| Crystal | Space group | Case | expt. | Method | Enthalpy of formation [eV/atom] |
|---|---|---|---|---|---|
| orthorhombic Ba2Sc2O5 | Pbam | - | - | r2SCAN+rVV10 | -3.49 |
| monoclinic Zn2CoTeO6 | C2/c | - | - | r2SCAN+U | -1.49 |
| tetragonal LaScSi | I4/mmm | - | - | GGA-PBEsol | -0.64 |
| Zr4Cu2N | Fd-3m | - | - | r²SCAN | -0.73 |
| RhAs2 | P21/c | - | - | r2SCANh | -0.64 |
| Li2Sr2HfSe5 | C2/m | - | - | r²SCAN | -1.83 |
| orthorhombic Rb2AgNbTe4 | Fddd | - | - | r2SCAN+rVV10 | -0.77 |
| V6CrGa | I4/mmm | - | - | r²SCAN | -0.08 |
| orthorhombic Ba3Sr4O7 | Immm | - | - | r2SCANh | -2.84 |
| orthorhombic Sr23BeHf4O32 | Cmmm | - | - | r²SCAN | -3.11 |
| L-SbOF | - | - | - | r2SCAN+rVV10 | -1.94 |
| Zr2Cd | I4/mmm | - | - | r²SCAN | -0.13 |
| Zr7TiV16O56 | R-3 | - | - | PBE0 | -2.81 |
| monoclinic Ga24Si5CO48 | P2/m | - | - | r2SCANh | -2.15 |
| tetragonal SrLa2Te4 | I-42d | - | - | r2SCAN+rVV10 | -1.93 |
| orthorhombic BaMg2O3 | Immm | - | - | r²SCAN | -2.88 |
| rhombohedral SnTe7S16 | R-3m | - | - | HSE06+D3 | 0.06 |
| CuCd16Zn16Te32 | I-4m2 | no spin | - | r2SCAN+rVV10 | -0.47 |
| Sr2Cr2F10·H2O | Cmce | - | - | r2SCAN+U | -3.16 |
| trigonal Nb3SeI3Cl4 | P3m1 | - | - | rev-vdW-DF2 | -1.07 |
| CdSn3Nb2O9 | Cm | - | - | r²SCAN | -2.04 |
| tetragonal HfOS | P4/nmm | - | - | r²SCAN | -2.75 |
| Ag8PbCd3Zn12Ga8S32 | P1 | - | - | HSEsol | -0.76 |
| NdIr2 | Fd-3m | - | formation enthalpy = -203 kJ/mol, or -0.701 eV per atom (give or take 0.016, by direct synthesis calorimetry) | r²SCAN | -0.78 |
| corundum (Al2O3) | - | - | formation enthalpy = -1669.8 kJ/mol, or -3.4613 eV/atom (α, 298 K) | HSE | -3.15 |
| Tl2Ag2TiS4 | I-42m | - | - | r2SCAN+rVV10 | -0.66 |
| B1 MgS | - | - | formation enthalpy = -351 kJ/mol (rock-salt, 298 K) | HSE06+D3 | -1.71 |
| KZnSb | P63/mmc | - | - | r2SCAN+rVV10 | -0.50 |
| triclinic TaIn31Sn16S16 | P1 | - | - | r2SCAN+rVV10 | -0.25 |
| YRuB2 | Pnma | - | - | r²SCAN | -0.65 |
| tetragonal Hf5Au3 | P4/mmm | - | - | r²SCAN | -0.45 |
| tetragonal Fe3Ni13 | P4/mmm | - | - | r²SCAN | -0.09 |